crystal & space group & case & functional & remark & result & experiment \\
\hline
GaAlN2 & P4/mmm & +0.8% biaxial strain in the (001) plane & PBEsol & - & strain energy E_s 1.369 meV atom⁻¹; average in-plane normal stress (+ tensile, − compressive) 3.166 GPa & - \\
tetragonal PbTiO₃ & - & - & PBEsol & - & ΔE_f -2.41 eV/atom & formation enthalpy = -1195 kJ/mol (298 K) \\
GeTi₂O₆ & C2 & - & PBEsol & - & ΔE_f -2.59 eV/atom & - \\
TaTi3Zn2Si2 & C2/m & - & PBEsol & - & density of states N(E) averaged over approximately E_F ± 0.4 eV 0.642 states/eV per atom; ΔE vs. Fmm2 order -11.01 meV atom⁻¹ & - \\
CaZnGeSb₂ & P6̄m2 & - & PBEsol & - & density of states N(E) averaged over approximately E_F ± 0.2 eV 0.338 states/eV per atom & - \\
ScTaO₄ & Cmmm & - & PBE & - & lowest optical phonon frequency at Γ (imaginary shown as negative) -53.89 cm^-1 & - \\
BiAs₅Se₂Te₇ & - & freestanding sheet, with the lattice vectors of BiSb₅Se₂Te₇ & LAK & doubtful & electron affinity 4.89 eV & - \\
Nb3AlC2N2 & Cm & - & PBEsol & - & volume 10.7 Å^3/atom & - \\
rhombohedral BiFeO₃ & R3c & - & PBEsol & not the ground state; doubtful & volume 11.5 Å^3/atom & volume = 12.46 Å³/atom (298 K, diffraction) \\
Cd4HfSnO8 & P2/m & - & MACE-MPA-0 (machine-learned potential) & - & volume 13.3 Å^3/atom & - \\
Sn₂GeSiO₈ & P2/m & +4.5% biaxial (001) strain at constant perpendicular cell length & PBEsol & - & conduction-band effective mass 0.16 m₀ & - \\
calcite-type GaBO₃ & - & uniaxial [11̄00] strain of -1.5%, laterally clamped & PBEsol & - & conduction-band effective mass 0.60 m₀ & - \\